Computed values

Within r2SCAN meta-GGA, Sc2Co3Ir [P6_3/mmc, #194] is found to have a cell volume per atom of 14 Å³/atom.
Within r2SCAN+rVV10, TaNb5C4 [C2/m] is found to have a cell volume per atom of 13 Å³/atom.
Within r2SCAN meta-GGA, MnCu4In [P6_3mc, #186] is found to have a cell volume per atom of 14 Å³/atom.
Within r2SCAN meta-GGA, MgFe2Se4 [P-1, #2] is found to have a cell volume per atom of 22 Å³/atom.
Within r2SCAN+rVV10, K2TcBr4Cl2 [I4/mmm] is found to have a cell volume per atom of 29 Å³/atom.
Sm3TmO6 [R-3, #148] was studied in HSE06 hybrid DFT, where its cell volume per atom equals 16 Å³/atom.
ScMgB [P-3m1] was studied in r2SCAN+rVV10, where its cell volume per atom equals 17 Å³/atom.
Within r2SCAN+rVV10, Ho2CF2 [P-3m1, #164] is found to have a cell volume per atom of 14 Å³/atom.
DyTiO3Cl [C2/m, #12] was studied in r2SCAN meta-GGA, where its cell volume per atom equals 15 Å³/atom.
Within r2SCAN meta-GGA, SrGeO3 [P2_12_12_1, #19] is found to have a cell volume per atom of 15 Å³/atom. As measured, SrGeO3 (C2/c) has a volume of 15.91 Å³/atom (293 K, diffraction).
Na3AgSn2O6 [C2/m, #12] was studied in HSE06 hybrid DFT, where its cell volume per atom equals 13 Å³/atom.
Gd4As3 [I-43d, #220] was studied in r2SCAN+rVV10, where its cell volume per atom equals 24 Å³/atom.